Computed values

At the HSE level, NpO2F2 (space group R-3m, No. 166) shows a calculated smallest direct band-gap energy Eg,dir of 3.63 eV.

According to HSE, ZnNb4Te8 (space group F-43m) has a calculated smallest direct band-gap energy Eg,dir of 0.77 eV.

At the HSE level, Ca2RuP4 (space group Pbca, No. 61) shows a calculated smallest direct band-gap energy Eg,dir of 1.04 eV and a calculated band gap in the presence of spin-orbit coupling of 0.99 eV.

At the r2SCAN+rVV10 level, NaMgNpBr6 (space group P-31c, No. 163) shows a calculated smallest direct band-gap energy Eg,dir of 1.99 eV and a calculated band gap in the presence of spin-orbit coupling of 1.79 eV.

According to HSE, Fe2(CO3)3 (space group R3) has a calculated smallest direct band-gap energy Eg,dir of 3.47 eV.

According to r2SCAN+rVV10, Cs3AsS4 (space group I-43m) has a calculated smallest direct band-gap energy Eg,dir of 2.63 eV.

According to HSE, MgHfO3 (space group R3c, No. 161) has a calculated smallest direct band-gap energy Eg,dir of 6.94 eV, a calculated band gap in the presence of spin-orbit coupling of 6.90 eV and a calculated minimum direct band gap with spin-orbit coupling of 6.90 eV.

At the HSE level, PbTi3O7 (space group P2_1/m, No. 11) shows a calculated smallest direct band-gap energy Eg,dir of 3.68 eV, a calculated band gap in the presence of spin-orbit coupling of 3.33 eV and a calculated minimum direct band gap with spin-orbit coupling of 3.69 eV.

According to HSE, CaW(PO4)2 (space group C2/m) has a calculated smallest direct band-gap energy Eg,dir of 1.87 eV.

According to HSE, KZrVF7 (space group Pnna, No. 52) has a calculated smallest direct band-gap energy Eg,dir of 3.43 eV.

According to HSE, Ba5Sr2Nb3O15 (space group I4, No. 79) has a calculated smallest direct band-gap energy Eg,dir of 0.20 eV.

At the HSE level, C20H20S2 (space group P-1, No. 2) shows a calculated smallest direct band-gap energy Eg,dir of 3.37 eV and a calculated band gap in the presence of spin-orbit coupling of 3.37 eV.

According to HSE, C12H6N2O2S2 (space group P21/c) has a calculated smallest direct band-gap energy Eg,dir of 1.61 eV and a calculated band gap in the presence of spin-orbit coupling of 1.61 eV.

At the HSE level, CsCdPdF5 (space group Imma, No. 74) shows a calculated smallest direct band-gap energy Eg,dir of 3.15 eV and a calculated band gap in the presence of spin-orbit coupling of 3.07 eV.

At the HSE level, YTiNbO6 (space group P2_1/c, No. 14) shows a calculated smallest direct band-gap energy Eg,dir of 4.95 eV and a calculated band gap in the presence of spin-orbit coupling of 4.95 eV.

At the r2SCAN+U level, RbTl2PuCl6 (space group P21/c) shows a calculated smallest direct band-gap energy Eg,dir of 2.05 eV and a calculated band gap in the presence of spin-orbit coupling of 1.84 eV.

At the HSE level, RbAl(NH2)4 (space group P4/n) shows a calculated smallest direct band-gap energy Eg,dir of 4.79 eV and a calculated band gap in the presence of spin-orbit coupling of 4.79 eV.

At the HSE level, TiO2 (space group Pnma, No. 62) shows a calculated smallest direct band-gap energy Eg,dir of 4.96 eV and a calculated band gap in the presence of spin-orbit coupling of 4.77 eV. Experiment gives TiO2 (anatase, I41/amd) a smallest direct gap of 3.98 eV (experiment quoted from earlier work). Experiment gives TiO2 (phase not stated) a band gap of 3.0 eV (298 K).

At the HSE level, C10H10Cd2N4O10 (space group P2_1/c, No. 14) shows a calculated smallest direct band-gap energy Eg,dir of 4.47 eV and a calculated band gap in the presence of spin-orbit coupling of 4.42 eV.

According to HSE, Fr2TcF7 (space group C2/c) has a calculated smallest direct band-gap energy Eg,dir of 3.89 eV.

According to HSE, Na3MnCr3O8 (space group R-3m, No. 166) has a calculated smallest direct band-gap energy Eg,dir of 3.16 eV.

According to HSE, NaSrAmWO6 (space group Cm, No. 8) has a calculated smallest direct band-gap energy Eg,dir of 3.17 eV.

According to HSE, HfP2S8 (space group P-4n2) has a calculated smallest direct band-gap energy Eg,dir of 2.49 eV, a calculated band gap in the presence of spin-orbit coupling of 2.48 eV and a calculated minimum direct band gap with spin-orbit coupling of 2.48 eV.

According to HSE, Tb3WO6(BO3) (space group P6_3, No. 173) (remark: 4f levels left out) has a calculated smallest direct band-gap energy Eg,dir of 4.95 eV, a calculated band gap in the presence of spin-orbit coupling of 4.83 eV and a calculated minimum direct band gap with spin-orbit coupling of 4.88 eV.

According to HSE, C13H16ClCuN3O3 (space group P-1, No. 2) has a calculated smallest direct band-gap energy Eg,dir of 3.12 eV.

At the HSE level, C14H14CdN2O5 (space group P-1, No. 2) shows a calculated smallest direct band-gap energy Eg,dir of 4.50 eV and a calculated band gap in the presence of spin-orbit coupling of 4.48 eV.

At the HSE level, TlNiIO6 (space group P312) shows a calculated smallest direct band-gap energy Eg,dir of 0.87 eV.

According to HSE, LiTl(CO3)2 (space group R-3, No. 148) has a calculated smallest direct band-gap energy Eg,dir of 4.37 eV, a calculated band gap in the presence of spin-orbit coupling of 3.45 eV and a calculated minimum direct band gap with spin-orbit coupling of 4.38 eV.

At the HSE level, K2InAs2 (space group C2/m, No. 12) shows a calculated smallest direct band-gap energy Eg,dir of 0.12 eV, a calculated band gap in the presence of spin-orbit coupling of 0.11 eV and a calculated minimum direct band gap with spin-orbit coupling of 0.13 eV.

At the r2SCAN+rVV10 level, CdIBr (space group P3m1) shows a calculated smallest direct band-gap energy Eg,dir of 2.72 eV and a calculated band gap in the presence of spin-orbit coupling of 2.34 eV.

At the HSE level, GdYN2 (space group R-3m, No. 166) shows a calculated smallest direct band-gap energy Eg,dir of 0.99 eV.

According to r²SCAN, RbTaV2O8 (space group Pnma, No. 62) has a calculated smallest direct band-gap energy Eg,dir of 3.25 eV and a calculated band gap in the presence of spin-orbit coupling of 3.24 eV.